Calculated properties

Task: estimate the r2SCAN result for ZnPbTi4N2 (space group P-6m2) (+1.6% biaxial strain in the (0001) plane).
Answer: perpendicular strain ε_⊥ along the (0001) normal -1.078 %

Q: What does PBEsol give for the ruthenium cobalt nickel silicide RuCo2Ni2Si10 (space group R3m) (-2.4% biaxial strain in the (0001) plane)?
A: The mean density of states in a window of roughly ±0.4 eV centred on E_F is 0.263 states/eV per atom, the strain-induced change in total energy is 16.58 meV per atom and the avg. in-plane stress (+ = tension) is -8.729 GPa.

Q: What does r2SCAN give for Sn (space group P6_3/mmc)?
A: The mean density of states in a window of roughly ±0.2 eV centred on E_F is 0.026 states/eV per atom, the G_H is 25.54 GPa, the aggregate Young's modulus Y (VRH) is 64.05 GPa, the c11 is 80.21 GPa, the c12 is 28.22 GPa and the c13 is 20.88 GPa.
In experiments on Sn (I41/amd), the shear modulus is 18.4 GPa (cast). In experiments on Sn (β, I41/amd), the Young's modulus is 54 GPa.

Q: What does r2SCAN give for the calcium bismuth oxide CaBi2O6 (space group P-31m) (-0.5% biaxial strain in the (10-10) plane)?
A: The computed E_gap is 1.5 eV.

Q: What does HSE06+D3 give for C3H3BrN2O3 (space group P2_1/m) (+1% biaxial strain in the (100) plane)?
A: The a-axis lattice constant is 6.778 Å, the b-axis lattice constant is 6.452 Å, the unit-cell parameter c is 7.105 Å, the volumetric mass density is 2.178 g/cm3, the mean nearest-neighbour (NN) spacing is 1.270 Å and the d_min(O–first shell) is 1.221 Å.

Task: estimate the AM05 result for TiO (space group P-62m) (-0.75% biaxial strain in the (0001) plane) (remark: doubtful: the average over energy may be far from the value at the Fermi level itself, and can even change the other way).
Answer: mean density of states in a window of roughly ±0.2 eV centred on E_F 0.175 states/eV per atom

Q: What does PBEsol give for the V-Rh compound VRh (space group Pmma)?
A: The cell volume per atom is 13 A^3/atom.
Experimentally, VRh (P4/mmm) has a volume of 13.58 Å³/atom (diffraction).

Q: What does LDA give for the magnesium cadmium zinc sulfide MgCd4Zn3S8 (space group P3m1)?
A: The hole effective mass (harmonic mean over directions) is 0.447 mₑ.

Task: estimate the GLLB-SC result for Cd3 Ge1 S3 Te1 (space group Amm2) (-3% biaxial strain in the (001) plane).
Answer: average electron effective mass 0.39 mₑ

Q: What does HSE03 give for Br1 Cr2 I1 Te2 (space group Pmm2) (no spin)?
A: The computed E_gap is 0.0 eV.

Q: What does PBEsol give for monoclinic ZnWO4 (at 5 GPa)?
A: The cell volume per atom is 11 A^3/atom.
When ZnWO4 (P2/c) at ambient pressure is measured, the volume is 11.03 Å³/atom (diffraction).

Task: estimate the MACE-MPA-0 (machine-learned potential) result for the Hf-V-Mo-W compound HfV8Mo2W (space group P3m1) (at 2.5 GPa).
Answer: cell volume per atom 14 A^3/atom

Task: estimate the HSE06 result for MgHgZnTe3 (space group Imm2) (+3.6% shear strain between [010] and [001]).
Answer: average electron effective mass 0.11 mₑ

Task: estimate the HSE06 result for the rubidium potassium copper carbide RbKCu2C4 (space group P-4m2) (remark: doubtful: two programs disagree under PBEsol).
Answer: unit-cell parameter c 8.167 Å

Task: estimate the PET-OMAD-S+D3(BJ) (machine-learned potential) result for C8H6O4 (space group P-1) (remark: without LO-TO splitting).
Answer: highest phonon wavenumber at q = 0 (without LO–TO splitting) 3133 cm⁻¹

Q: What does r2SCAN give for the Ba-Zn-Cd compound Ba2Zn7Cd (space group P-4m2) (-2% uniaxial strain along [110])?
A: The cell volume per atom is 23 A^3/atom.

Task: estimate the HSE06 result for the hafnium tungsten nitride HfWN2 (space group P-6) (-1.6% biaxial strain in the (10-10) plane).
Answer: computed E_gap 0.0 eV

Q: What does HSE06 give for ZnAl2B6 (space group P6/mmm)?
A: The computed E_gap is 0.0 eV.

Task: estimate the rev-vdW-DF2 result for H8 Si1 (space group I-4m2) (at 0.5 GPa).
Answer: hole effective mass (harmonic mean over directions) 2.786 mₑ

Task: estimate the r2SCAN result for the Sc-Au-Cd compound Sc2Au4Cd3 (space group P-3m1).
Answer: mean density of states in a window of roughly ±0.2 eV centred on E_F 0.495 states/eV per atom

Q: What does PET-OMAD-S+D3(BJ) (machine-learned potential) give for AsSeBr (space group P63mc)?
A: The lowest zone-centre optic mode frequency (negative when imaginary) is 30.73 cm⁻¹.

Task: estimate the HSE06 result for the hafnium titanium nickel antimonide Hf2Ti4NiSb (space group Pm) (+1.6% biaxial strain in the (100) plane, other dimensions held).
Answer: mean density of states in a window of roughly ±0.2 eV centred on E_F 0.665 states/eV per atom, strain-induced change in total energy 8.040 meV per atom and avg. in-plane stress (+ = tension) 4.333 GPa

Q: What does GW (G0W0@r²SCAN) give for the strontium copper oxide SrCu2O2 (space group I4_1/amd)?
A: The computed E_gap is 2.5 eV.
In experiments on SrCu2O2 (I41/amd), the band gap is 3.3 eV.

Task: estimate the OFR2 result for the Fe-Ga-Sn compound Fe5GaSn2 (space group P4/mmm).
Answer: mean density of states in a window of roughly ±0.4 eV centred on E_F 0.930 states/eV per atom, spin polarization near E_F -49.80 % and highest spin moment of any atom 2.695 μB

Task: estimate the PBEsol result for BaSr2Ti3O9 (space group P4/mmm) (+1% biaxial strain in the (100) plane).
Answer: strain-induced change in total energy 2.516 meV per atom and avg. in-plane stress (+ = tension) 3.548 GPa

Task: estimate the SevenNet-l3i5 (machine-learned potential) result for the Pt-Ni compound PtNi7 (space group P-6m2) (+1.2% biaxial strain in the (0001) plane).
Answer: strain-induced change in total energy 3.329 meV per atom and avg. in-plane stress (+ = tension) 3.734 GPa

Task: estimate the PBEsol result for the Ti-W-Al compound TiW2Al5 (space group P4/mmm) (+0.5% uniaxial strain along [110]).
Answer: mean density of states in a window of roughly ±0.2 eV centred on E_F 0.625 states/eV per atom, strain-induced change in total energy 0.323 meV per atom and stress along the uniaxial loading direction (positive for tension) 1.231 GPa

Task: estimate the r²SCAN+D4 result for C1 O2 (space group Pbcn) (at 2 GPa) (remark: doubtful).
Answer: hole effective mass (harmonic mean over directions) 2.700 mₑ

Task: estimate the HSE06 result for the tin tungsten sulfide SnWS4 (space group R3m).
Answer: computed E_g^dir 1.396 eV and hole effective mass (harmonic mean over directions) 0.644 mₑ

Task: estimate the PET-OMAD-S (machine-learned potential) result for In2 Li2 S1 Te3 (space group C2).
Answer: bulk modulus K 28 GPa

Q: What does HSE06 give for As4 B5 Sb1 (space group R3m)?
A: The computed E_g^dir is 2.475 eV and the hole effective mass (harmonic mean over directions) is 0.272 mₑ.

Q: What does vdW-DF2 give for Fe7Mn3 (space group P3m1) (remark: doubtful: the cells may be in different spin or electronic states, so their differences needn't come from the stated change)?
A: The cell volume per atom is 11 A^3/atom.